According to r²SCAN, TaAl2 (No. 181) (on the lattice of TaRu2) has a mean nearest-neighbor separation of 2.657 Å and an average distance from the Al site to its 10 nearest neighbors of 2.739 Å.
According to HSE06+D3(BJ), SrCaAs4O8 (No. 8) has a calculated E_g (direct) of 4.874 eV and a median of the optical transition energies of 9.187 eV.
According to SevenNet-l3i5 (machine-learned potential), TaZnAl2 (No. 119) has a Voigt–Reuss–Hill shear modulus of 36.57 GPa, a modulus of elasticity (Hill average) of 99.98 GPa, a relative energy vs. the I4/mmm polymorph of -11.25 meV per atom, a Poisson's ratio from the Hill-averaged bulk and shear moduli of 0.367, a longitudinal sound velocity v_l (polycrystalline) of 4.680 km s⁻¹ and a polycrystalline transverse sound velocity of 2.146 km s⁻¹.
According to HSE06+D3, C3H7NO2 (No. 2) (at 1 GPa) has a volume change of -8.102 %.
According to HSE06, Ir3CuN (No. 221) has an E_form of 0.61 eV atom⁻¹.
At the LDA level, WGe2 (Fddd) shows an average DOS within approximately ±0.2 eV of the Fermi level of 0.463 states/eV per atom.
At the SevenNet-0+D3(BJ) (machine-learned potential) level, Sr4TaSbN2O6 (No. 38) shows an atomic volume of 14.9 Å³/atom.
According to PET-OMAD-S+D3(BJ) (machine-learned potential), C10H6O6 (No. 15) (at 0.5 GPa) (remark: without LO-TO splitting) has a highest Γ-point phonon frequency of 3203 cm^-1.
At the PBEsol level, Cd5S4Se (No. 160) (-1% biaxial strain in the (0001) plane) shows an atomic volume of 25.2 Å³/atom.
According to rMGGAC, Be2Cl3I (Cm) (remark: doubtful) has a directional harmonic mean hole mass ⟨1/m_h*⟩⁻¹ of 6.535 m_0.
At the r²SCAN level, MnSnSb2O8 (No. 65) (remark: not the ground state) shows a calculated band-gap energy of 0.00 eV.
According to MS1, MnP-type tungsten monophosphide has an atomic volume of 14.4 Å³/atom. Experiment gives WP (Pnma) a volume of 14.39 Å³/atom (diffraction).
At the evGW0@r2SCAN level, Na3LaAs2 (No. 164) shows a calculated band-gap energy of 1.50 eV.
According to GW (G₀W₀@r2SCAN), PdO2F2 (No. 2) has a calculated band-gap energy of 2.64 eV.
At the r²SCAN level, Y3InN2 (P63/mmc) shows an E_form of -1.52 eV atom⁻¹.
At the PBEsol level, BaZnCd6 (No. 123) shows a minimum optical phonon frequency ω_min at the Γ point (imaginary modes negative) of 38.23 cm^-1.
At the r2SCAN+rVV10 level, PtZrSnSe6 (P312) shows a density of 6.348 g/cm3, a mean nearest-neighbor separation of 2.577 Å, an a-axis lattice constant of 6.489 Å, a lattice parameter c of 6.305 Å and an average distance from the Pt site to its 6 nearest neighbors of 2.539 Å.
At the PET-MAD-S 1.6 (machine-learned potential) level, Nb2P3 (No. 63) (remark: without LO-TO splitting) shows a highest Γ-point phonon frequency of 376 cm^-1.
At the MACE-MPA-0 (machine-learned potential) level, SnPtNi6 (No. 123) shows an E_form of -0.11 eV atom⁻¹.
At the r²SCAN level, PbSn2Se3 (No. 71) shows an atomic volume of 28.0 Å³/atom.
At the HSE12s level, MnTiF6 (manganese(II) hexafluorotitanate) (No. 2) (-1% biaxial strain in the (010) plane) (remark: doubtful) shows an electron effective mass of 5.73 m_0.
According to PBEsol, In2Ga3AlAs6 (No. 21) has a calculated band-gap energy of 0.24 eV.
At the PBEsol level, TlMnBr3 (Pm-3m) shows an atomic volume of 27.9 Å³/atom.
According to HSE06, MnGa2Al6 (No. 189) has an E_form of 0.10 eV atom⁻¹.